First-principles data

MnO4V (Imma, #74) was studied in r2SCAN meta-GGA, where its magnetic moment equals 0.00 μB per atom.
Within r2SCAN meta-GGA, Cu2GeMgTe4 (I-42m, #121) is found to have a r2SCAN high-frequency relative permittivity of 12.38.
Within r2SCAN meta-GGA, copper barium tin sulfide (P3_121, #152) is found to have a magnetic moment of 0.00 μB per atom.
Hf11N12 (P-1) was studied in r2SCAN+rVV10, where its rigidity modulus equals 179 GPa and its Young's modulus (Y) equals 440 GPa.
Within HSE06 hybrid DFT, TaNbO2N2 (P21) is found to have a theoretical minimum direct band gap of 3.06 eV and a theoretical E_gap with SO coupling of 2.87 eV.
GeTe3 (Pmm2, #25) was studied in r2SCAN+rVV10, where its cell volume per atom equals 30.2 Å3/atom.
Within r2SCAN meta-GGA, O8TlV3 (P2_1/m, #11) is found to have a separation between the STH level and the top of the valence band of 1.50 eV, a self-trapping energy for holes of 0.47 eV and an O-site self-trapped hole (STH) level above the valence band edge of 0.00 eV.
an Ag6Al3Mg(1 0 -4) slab (P2_1/m, #11) was studied in r2SCAN meta-GGA, where its surface energy per unit area equals 0.90 J m-2.
IrO9P3 (P-1, #2) was studied in r2SCAN meta-GGA, where its compression modulus equals 26 GPa.
Within HSE06 hybrid DFT, ZnBeTe2 (I-42d) is found to have a theoretical VBM–CBM gap of 2.78 eV.
Within the study of doping limits (r2SCAN, against HSE06's band edges), O6Si2Zr (C2/c, #15) is found to have a VBM-referenced Fermi energy at the hole-doping limit of 1.21 eV.
spinel Mn ferrite (start: HSE06) was studied in G0W0@HSE06, where its G₀W₀(HSE06) fundamental gap equals 2.36 eV, its smallest same-spin direct gap from G0W0 on top of HSE06 equals 2.36 eV, its energy separation between spin-up and spin-down conduction band minima from one-shot GW on HSE06 equals 2.07 eV and its exchange splitting of the valence band maximum from G0W0 on top of HSE06 equals 1.06 eV. Experimentally, MnFe2O4 (Fd-3m) has an optical gap of 1.5 eV (nanostructure, 6 nm, diffuse reflectance).
Cs2HfO3 (Cmcm, #63) was studied in HSE06 hybrid DFT, where its theoretical VBM–CBM gap equals 5.53 eV.
Ta8W (I4/mmm, #139) was studied in r2SCAN+rVV10, where its magnetic moment equals 0.00 μB per atom.
CoNi2O24P6V3 (R3, #146) was studied in r2SCAN+U, where its compression modulus equals 146 GPa.
Ag2TeBr6 (R-3) was studied in r2SCAN+D4, where its formation energy per atom equals -0.42 eV per atom.
Within revTPSS, Co5Fe (P-3m1, #164) is found to have a max. atomic moment of 2.71 μB, a μ_0M_s of 2.10 T, a magnitude of the spin polarization at the Fermi level of 72 % and an energy of the lowest non-ferromagnetic order relative to the ferromagnetic state of 197 meV per magnetic atom.
SrHCl (P4/nmm) was studied in r2SCAN+U ΔSCF, scaled to measurement, where its estimated position of the lowest-energy 4f–5d absorption of trivalent cerium equals 3.69 eV.
Within r2SCAN+rVV10, an O6Y3Zr(11-20) slab (R-3, #148) is found to have an ionization potential of 3.14 eV.
Ba2GeN (P21/c) was studied in r2SCAN+rVV10, where its cell volume per atom equals 29.3 Å3/atom.
a CuHoSTe(11-20) slab (P3m1, #156) was studied in HSE06, with the vacuum from r2SCAN+rVV10 (remark: 4f levels left out), where its ionisation energy (IE) of the most stable crystal face calculated with HSE06 equals 4.65 eV and its HSE06 electron affinity equals 3.03 eV.
Pt4Si (P4/nmm, #129) was studied in r2SCAN meta-GGA, where its formation energy per atom equals -0.48 eV per atom.
Within r2SCAN meta-GGA, a fluorine interstitial defect in Si3Y (I4/mmm, #139) (remark: with the framework broken) is found to have a binding energy E_b of one inserted F atom of 2.37 eV.
Within r2SCANh, As32CaMg7Si16Zn8 (I-4, #82) is found to have a formation energy per atom of -0.36 eV per atom.
Within r2SCAN+rVV10, Bi3S2Te2 (C2/m, #12) (remark: with most of the surface rearranged) is found to have a Wulff area fraction of the main facet family of 47 %.
Al9La3Pd2 (Imm2, #44) was studied in r2SCAN meta-GGA, where its formation energy per atom equals -0.61 eV per atom.
Interstitial Al in SiB3 (Imma) was studied in r2SCAN, against HSE06's band edges, where its distance of the deepest charge transition level from the closer band edge equals 1.02 eV.
Within HSE06 hybrid DFT, As3Ba3In (Cmce, #64) is found to have a theoretical minimum direct band gap of 1.09 eV and a theoretical E_gap with SO coupling of 1.02 eV.
CrNi5 (C2/m, #12) was studied in r2SCAN+rVV10, where its theoretical density equals 8.96 g/cm3, its ΔE vs. competing phases equals 46 meV/atom, its cohesive energy (E_coh) equals 4.67 eV per atom and its D(E_F) equals 1.20 per eV per atom.
Within r2SCAN+rVV10, a neutral tellurium vacancy in magnesium indium telluride (I-4, #82) (under tellurium-rich conditions) is found to have a defect formation enthalpy ΔH_f of 2.15 eV.
an Au2HoZn9(1 1 0) slab (I4_1/amd, #141) was studied in r2SCAN meta-GGA, where its surface energy per unit area equals 1.16 J m-2.
Within r2SCAN meta-GGA, an Al2CaGe2(1 0 5) slab (I4/mmm, #139) is found to have a surface energy per unit area of 0.45 J m-2.